DFT results

Crystal	Space group	Case	Method	Result	measured
monoclinic NaY₂S₃(131) surface	C2/m	-	DFT (r2SCAN)	WF 2.36 eV	-
rhombohedral NiSc₇S₆	R3̄	-	DFT (r2SCAN)	enthalpy of formation -1.88 eV atom⁻¹	-
rhombohedral IrCu₂Zn	R3m	-	DFT (r2SCAN)	magnetic moment 0.00 μB per atom	-
Tm2RuAl	P4/mmm	-	DFT (r2SCAN)	mass density 9.44 g/cm³; energy above the lowest-energy combination of other phases 45 meV/atom; Fermi-level density of states 0.38 per eV per atom	-
NaPaF6	P42/m	-	r2SCAN+rVV10	magnetic moment 0.00 μB per atom	-
HfCu3	P63/mmc	(11-20) surface	DFT (r2SCAN)	WF 4.39 eV	-
hexagonal SrO	P6₃/mmc	-	DFT (r2SCAN)	volume per atom 17.2 Å³/atom	SrO (Fm-3m): volume 14.99 Å³/atom (diffraction)
rhombohedral CuZnTeI	R3m	-	hybrid DFT (HSE06)	calculated minimum direct energy gap 2.46 eV; calculated band gap including spin-orbit coupling 2.19 eV	-
monoclinic RbZn₂GaS₄	C2/c	P-for-S substitution (PS)	r2SCAN, against HSE06's band edges	acceptor transition level relative to the valence band maximum 1.44 eV; trap depth of the deepest defect level, relative to the nearest band edge 1.44 eV; defect capture barrier Eb (classical) 1.56 eV	-
orthorhombic SrLaAlO₄	Cmcm	-	DFT (r2SCAN)	magnetic moment 0.00 μB per atom	-
SrO2	I4/mmm	-	DD-RSH-CAM with spin-orbit coupling	calculated bandgap 6.79 eV	-
tetragonal TbCrSi(001) surface	P4/nmm	-	DFT-PBEsol	surface energy σ 0.88 J/m^2	-
tetragonal Sc₉Co₄Ga₃	P4/mmm	-	DFT (r2SCAN)	magnetic moment 0.00 μB per atom	-
hexagonal LaNi₂Zn₃(202̄1) surface	P6/mmm	NM calculation	DFT (r2SCAN)	WF 3.80 eV	-
cubic Cs₂ZrTe₃O₁₂	P4₃32	-	r2SCAN, with faces that a learned potential relaxed and DFT didn't	5 nm particle formation energy from slabs optimized with a machine learning potential rather than DFT -1.622 eV atom⁻¹	-
cubic Co₃Si	Fm3̄m	-	DFT (r2SCAN)	bulk elastic modulus 226 GPa	-